r²SCAN gives the Ti-Mn-Co-Sn compound TiMnCo4Sn2 (space group P4/nmm) an electronic density of states near the Fermi level (within about 0.4 eV) of 0.345 states/eV per atom, a spin polarization around the Fermi energy of 48.96 % and a largest atomic spin magnetic moment of 3.504 μB. GGA-PBEsol predicts that the Li-Nb-Pt-Zn compound LiNbPtZn (space group F-43m) (remark: doubtful) has a total (electronic + ionic) dielectric constant of 37.1. WC predicts that the aluminum gallium silicide Al8GaSi (space group P1) has an electronic density of states near the Fermi level (within about 0.2 eV) of 0.406 states/eV per atom. GGA-PBEsol gives Pd5Si2 (space group C2/c) (at 8 GPa) a volume of 13.8 A^3/atom. r²SCAN predicts that a sheet of TaSSe (+3% uniaxial strain along a shortest lattice vector) has an electronic density of states near the Fermi level (within about 0.2 eV) of 0.798 states/eV per atom, an elastic strain energy of 8.960 meV per atom and a uniaxial membrane stress (negative in compression) of 2.818 N/m. PET-MAD-S 1.6 (machine-learned potential) predicts that the francium hafnium chloride Fr2HfCl6 (space group P-3m1) has a volume of 32.0 A^3/atom. rev-vdW-DF2 predicts that LaAuAl (space group P-6m2) has an electronic density of states near the Fermi level (within about 0.2 eV) of 0.943 states/eV per atom and an avg. Fermi velocity vF of 3.317 10⁵ m/s. GGA-PBEsol gives the calcium indium aluminum selenide CaInAlSe4 (space group I-4) (+2% (100) biaxial strain) a theoretical minimum direct band gap of 2.250 eV. SevenNet-0 (machine-learned potential) predicts that the V-Nb-Fe compound VNbFe4 (space group F-43m) has a K0 of 149 GPa. GW (G0W0@HSE06) predicts that Y4C3 (space group I-43d) (at 1.5 GPa) has a theoretical minimum direct band gap of 1.026 eV. GGA-PBEsol predicts that NaO3Sb (space group Cmcm) ([010] axis strained uniaxially by +2%) has a conduction-band effective mass of 0.49 mₑ. RPA@PBEsol predicts that Co4Si (space group I4/m) (no spin) (remark: doubtful: it includes the strain energy of another functional's geometry) has a relative energy (reference: run with ferromagnetic initial moments) of 127.6 meV per Co atom. GGA-PBEsol gives As3Cs2PRu4 (space group Amm2) a heat of formation of -0.44 eV atom⁻¹. PBEsol+SOC predicts that Fe3Pd5 (space group Cmmm) (no spin) has an electronic density of states near the Fermi level (within about 0.4 eV) of 2.188 states/eV per atom. GW (G0W0@r2SCAN) gives the lead tin sulfide Pb4SnS5 (space group R-3m) (shear strain of +2.25% between the [11-20] and [1-100] directions) a theoretical minimum direct band gap of 0.419 eV. DFT-LDA predicts that the calcium potassium selenide CaK2Se2 (space group P-3m1) (+1.6% (10-10) biaxial strain) (remark: doubtful) has a mh* (harmonic average over directions) of 2.242 mₑ. MACE-MPA-0 (machine-learned potential) gives La2SbTe (space group Imma) a heat of formation of -1.49 eV atom⁻¹. r²SCAN predicts that CdCu4S8Sn2Zn (space group C2) (+1% (001) biaxial strain) has an elastic strain energy of 1.434 meV per atom and a mean biaxial stress (tension positive) of 1.252 GPa. In the lab, Au3Cu (phase not stated) shows a formation enthalpy of -16.1 kJ/mol (298 K). MACE-MPA-0 (machine-learned potential) gives Au3Cu (space group P63/mmc) a heat of formation of -0.01 eV atom⁻¹. GGA-PBEsol gives the Co-Pd-Pt compound Co4PdPt3 (space group Cm) (shear strain of +2.25% between the [100] and [010] directions) a net magnetic moment μ of 1.12 μ_B/atom. PET-OMat-S (machine-learned potential) predicts that Ba6Pt5O15 (space group R32) (remark: without LO-TO splitting) has an ω_max(Γ) of 579 cm-1. GGA-PBEsol gives the Fe-Co compound FeCo7 (space group Fm-3m) (-1% (001) biaxial strain) a density of 9.349 g/cm3, a nearest-neighbor distance averaged over all atoms of 2.432 Å, a minimum first-shell distance around Fe of 2.432 Å, a maximum distance from Fe to its first-shell neighbors of 2.459 Å and a relative change in the (001) interplanar spacing of 1.170 %. MACE-MPA-0 (machine-learned potential) predicts that LaPdPtGe2 (space group I-4m2) has a heat of formation of -0.89 eV atom⁻¹. PET-MAD-S 1.6 (machine-learned potential) gives Na2ZnSnS4 (space group I-42m) (remark: without LO-TO splitting) an ω_max(Γ) of 333 cm-1. r2SCAN+D3(BJ) gives the Lu-Li-Sn compound LuLiSn2 (space group P4/nmm) an electronic density of states near the Fermi level (within about 0.2 eV) of 0.488 states/eV per atom. PBEsol+SOC gives the Mn-Ni-Ga compound MnNi5Ga4 (space group P4/mmm) (at 20 GPa) an electronic density of states near the Fermi level (within about 0.2 eV) of 0.508 states/eV per atom, a largest atomic spin magnetic moment of 3.276 μB and a largest orbital moment magnitude on any atom of 0.019 μB. r2SCAN-L predicts that Cl (space group Pbca) (at 2 GPa) has a conduction-band effective mass of 3.06 mₑ. r²SCAN gives the Mn-Ir-Tl-Al compound Mn2Ir4TlAl (space group P4/mmm) (remark: not the ground state) an electronic density of states near the Fermi level (within about 0.2 eV) of 0.615 states/eV per atom, a spin polarization around the Fermi energy of 49.48 %, a G_Hill of 56.78 GPa, a VRH-averaged elastic modulus E of 155.9 GPa, a C11 of 302.1 GPa and a C12 of 103.1 GPa. r²SCAN predicts that B6Ir21Sn2 (space group Fm-3m) (at 5 GPa) has an electronic density of states near the Fermi level (within about 0.4 eV) of 0.618 states/eV per atom. In the lab, Al2O5Si (Pnnm) at ambient pressure shows a volume of 10.69 Å³/atom (diffraction). r²SCAN predicts that Al2O5Si (space group Pnnm) (at 4 GPa) has a volume of 10.4 A^3/atom. HSE predicts that CsRbK2Pt2Te4 (space group C2) has a lattice parameter a of 9.123 Å, a lattice constant b of 10.76 Å, a unit cell dimension c of 8.033 Å, a density of 5.622 g/cm3, a nearest-neighbor distance averaged over all atoms of 3.041 Å and a β (conventional cell) of 116.2 degrees. DFT-LDA gives the cesium yttrium thallium selenide CsY2TlSe4 (space group P-6m2) a theoretical minimum direct band gap of 2.079 eV.